SnGe3Se2Te2 in R3m, neutral Ge-on-Te antisite (3-fold site), 32-atom cell / rev-vdW-DF2 / average outward relaxation of the first-neighbor shell around the defect: -0.300 Å / maximum atomic displacement in the host lattice: 0.303 Å
AlB2-type yttrium diboride, neutral O_i center, 24-atom cell, Y-rich / TPSS (remark: doubtful: it includes the strain energy of another functional's geometry) / E_f: -1.95 eV
hexagonal molybdenum phosphide (11-20) surface, 8.1 Å film / rev-vdW-DF2 (remark: doubtful: it includes the strain energy of another functional's geometry) / E_surf: 2.77 J m⁻²
rhombohedral MgScGaO4 in R3m, No. 160 / MACE-MPA-0 (machine-learned potential) (remark: without LO-TO splitting) / highest phonon wavenumber at q = 0 (without LO–TO splitting): 618 1/cm
monoclinic arsenic telluride in C2/m, No. 12, sheet, 1 layer / PBE+D3(BJ) / cleavage energy: 0.57 J m⁻²
monoclinic Al4P3As (010) surface in Cm, No. 8, 5.9 Å film / PBE+D3(BJ) / calculated energy band gap: 0.34 eV
monoclinic In4Se3S in Cm, No. 8 / r2SCAN+D3(BJ) / volume: 28.8 Å^3/atom
hexagonal cesium lithium sulfate in P63, No. 173, Rb_Cs center, 1 in 4 / MACE-MPA-0 (machine-learned potential) / ΔE_sub: 0.01 eV
tetragonal Ga2AlSb3 (100) surface in I-4m2, No. 119, 4.4 Å film / PBE / ionization energy: 4.96 eV
beta-InGaO3 / SCAN (remark: doubtful: it includes the strain energy of another functional's geometry) / formation enthalpy: -1.98 eV/atom
polar orthorhombic hafnium oxide in Pca21, No. 29 / PBE (remark: doubtful: it includes the strain energy of another functional's geometry) / formation enthalpy: -3.53 eV/atom; vs measured: HfO2 (P21/c): formation enthalpy = -1117 kJ/mol (298 K)
tetragonal SnCuO2 in P4mm, No. 99, neutral Sn_Cu center, 32-atom cell / optB88-vdW / density of electronic states g(E) within roughly 0.4 eV on either side of the Fermi level: 0.348 states/eV per atom